{"compound": "ordered In0.5Ga0.5As", "space_group": "P3m1", "system": "biaxial ε_∥ = -1.6%, (0001) plane", "method": "MACE-MPA-0 (machine-learned potential)", "remark": "without LO-TO splitting", "highest Γ-point phonon frequency [1/cm]": 243}
{"compound": "Al6Se7", "space_group": "P21/m", "method": "PET-OMAD-S (machine-learned potential)", "remark": "without LO-TO splitting", "highest Γ-point phonon frequency [1/cm]": 423}
{"compound": "HfSiO4", "space_group": "F-43m", "method": "PBEsol", "remark": "without LO-TO splitting", "highest Γ-point phonon frequency [1/cm]": 1071, "measured": "HfSiO4 (I41/amd): highest zone-centre phonon = 1018 cm⁻¹ (Raman spectroscopy)"}
{"compound": "In2LiGe", "space_group": "F-43m", "method": "PET-OMAD-S (machine-learned potential)", "remark": "without LO-TO splitting", "highest Γ-point phonon frequency [1/cm]": 193}
{"compound": "Mg2Zn2TeSe3", "space_group": "R3m", "method": "PET-OMat-S (machine-learned potential)", "remark": "without LO-TO splitting", "highest Γ-point phonon frequency [1/cm]": 322}
{"compound": "wurtzite MgO", "space_group": "P63mc", "method": "PBE", "remark": "without LO-TO splitting", "highest Γ-point phonon frequency [1/cm]": 522, "measured": "MgO (rocksalt, Fm-3m): highest zone-centre phonon = 396.5 cm⁻¹ (single crystal, 295 K, infrared reflectance)"}
{"compound": "In2O2BrI", "space_group": "P4mm", "method": "MACE-MPA-0+D3(BJ) (machine-learned potential)", "remark": "without LO-TO splitting", "highest Γ-point phonon frequency [1/cm]": 522}
{"compound": "ordered HfSe0.5Te1.5", "space_group": "Pm", "method": "PET-MAD-S 1.6 (machine-learned potential)", "remark": "without LO-TO splitting", "highest Γ-point phonon frequency [1/cm]": 197}
{"compound": "Pt3Ni3P2", "space_group": "P-4m2", "method": "PET-OMat-S (machine-learned potential)", "remark": "without LO-TO splitting", "highest Γ-point phonon frequency [1/cm]": 278}
{"compound": "PdSnSb2", "space_group": "R3m", "method": "PET-OMat-S (machine-learned potential)", "remark": "without LO-TO splitting", "highest Γ-point phonon frequency [1/cm]": 185}
{"compound": "LaB6", "space_group": "Pm-3m", "method": "PBEsol", "remark": "without LO-TO splitting", "highest Γ-point phonon frequency [1/cm]": 1293, "measured": "highest zone-centre phonon = 1262 cm⁻¹ (single crystal, A1g mode, highest of the Raman-active modes, Raman scattering)"}
{"compound": "Li2CdZnP2", "space_group": "R3m", "system": "biaxial ε_∥ = +2%, (0001) plane", "method": "PBEsol", "remark": "without LO-TO splitting", "highest Γ-point phonon frequency [1/cm]": 389}
{"compound": "hexagonal NiTe", "method": "PBEsol", "remark": "without LO-TO splitting", "highest Γ-point phonon frequency [1/cm]": 215}
{"compound": "α-Li3Sb", "method": "optB88-vdW", "remark": "without LO-TO splitting", "highest Γ-point phonon frequency [1/cm]": 420}
{"compound": "LaScO3", "space_group": "I4/mcm", "method": "PBE", "remark": "without LO-TO splitting", "highest Γ-point phonon frequency [1/cm]": 718}
{"compound": "NbRu2Al", "space_group": "Fm-3m", "method": "PBEsol", "remark": "without LO-TO splitting", "highest Γ-point phonon frequency [1/cm]": 308}